Calculated properties

| Formula | Symmetry | Case | Theory | Result | experiment |
|---|---|---|---|---|---|
| Rb2MnSe2 | Ibam | - | r²SCAN+rVV10 | density ρ 3.96 g/cm³; energy relative to the most stable decomposition products -36 meV per atom; cohesive energy of the solid 3.39 eV per atom | - |
| cobalt palladium arsenide (CoPdAs) | P4/nmm | - | r2SCAN | atomic volume 13.7 A^3/atom | - |
| Mg1 Mn3 Ni1 O8 | Cm | - | PBE | theoretical VBM–CBM gap 0.54 eV | - |
| cesium silver chloride (Cs<sub>2</sub>AgCl<sub>4</sub>) | Cmce | - | HSEsol | max. atomic moment 0.39 μB; magnetic polarization J 0.00 T | - |
| CdXe<sub>2</sub>Br<sub>2</sub> | P-3m1 | - | rev-vdW-DF2 | total magnetic moment per atom 0.00 μB/atom | - |
| scandium hafnium vanadium fluoride (ScHf<sub>2</sub>V<sub>2</sub>F<sub>15</sub>) | R3c | - | r²SCAN+U | modulus of elasticity in shear 18.6 GPa; elastic modulus 32 GPa | - |
| FeVO3 | R-3 | - | HSE06 | HSE06 band gap 1.64 eV | - |
| cryolite-type sodium yttrium bromide | - | - | PBE | enthalpy of formation -1.71 eV per atom | - |
| thallium lanthanum selenide (TlLaSe<sub>2</sub>) | R-3m | - | HSEsol | atomic volume 31.1 A^3/atom | - |
| Tl2Hg2CdSe4 | C2/m | - | r²SCAN+rVV10 | atomic volume 28.8 A^3/atom | - |
| antifluorite disilver telluride | - | - | r²SCAN+rVV10 | atomic volume 24.5 A^3/atom | Ag2Te (P21/c): volume = 22.56 Å³/atom (297 K, diffraction) |
| yttrium iron arsenide (YFe<sub>4</sub>As<sub>2</sub>) | Pnnm | double counting: fixed, kelvin: 600 | PBEsol+DMFT at 600 K with a fixed double counting, paramagnetic | band gap of the paramagnetic state from DMFT 0.0 eV; DMFT mass enhancement 3.9; DMFT Sommerfeld coefficient per mole of formula units 172.0 mJ/(mol K²); largest long-time local moment (z component, paramagnetic DMFT) 1.8 μB; max. local √⟨m_z²⟩ (DMFT) 2.32 μB | - |
| TmPt4Tl | F-43m | - | r2SCAN | atomic volume 18.2 A^3/atom | - |
| NH<sub>4</sub>NiF<sub>3</sub> | I4/mcm | - | r2SCAN | density ρ 3.34 g/cm³; energy relative to the most stable decomposition products -13 meV per atom; cohesive energy of the solid 3.77 eV per atom | - |
| potassium hafnium iodide (K<sub>2</sub>HfI<sub>6</sub>) | C2/m | - | r²SCAN+rVV10 | total magnetic moment per atom 0.00 μB/atom | - |
| cesium thallium bismuth fluoride (Cs<sub>2</sub>TlBiF<sub>6</sub>) | Fm-3m | - | r²SCAN+rVV10 | atomic volume 22.9 A^3/atom | volume = 23.01 Å³/atom (diffraction) |
| Ta3V3IrAu | R3 | - | r2SCAN | atomic volume 15.7 A^3/atom | - |
| intermetallic Gd<sub>2</sub>Ru<sub>3</sub>Os | P6<sub>3</sub>/mmc | - | r2SCAN | bulk elastic modulus 172 GPa | - |
| VF3 | Cmcm | - | r²SCAN+U | max. atomic moment 1.54 μB; magnetic polarization J 0.39 T; magnetic energy difference ΔE = E<sub>other</sub> − E<sub>FM</sub> (lowest-energy other order) 3 meV per magnetic atom | - |
| BaSc<sub>2</sub>OF<sub>6</sub> | Cmmm | - | r2SCAN | atomic volume 14.0 A^3/atom | - |
| intermetallic CsZnBi | P6<sub>3</sub>/mmc | - | r²SCAN+rVV10 | enthalpy of formation -0.38 eV per atom | - |
| barium tantalum sulfide (BaTaS<sub>3</sub>) | P6<sub>3</sub>/mmc | - | r²SCAN+rVV10 | density ρ 5.94 g/cm³; cohesive energy of the solid 5.74 eV per atom; density of states at the Fermi energy 0.22 per eV per atom | density = 5.8 g/cm³ (hexagonal, BaVS3 type) |
| intermetallic LaCoSn | P4/nmm | - | PBE | enthalpy of formation -0.45 eV per atom | - |
| lithium manganese silver arsenide (Li<sub>4</sub>Mn<sub>2</sub>AgAs<sub>3</sub>) | Imm2 | transition: Curie | r²SCAN fit to orders | Curie–Weiss temperature Θ<sub>CW</sub> from exchange parameters fitted to magnetic orderings -2220 K; magnon bandwidth W from a fit to the energies of magnetic configurations 152 meV | - |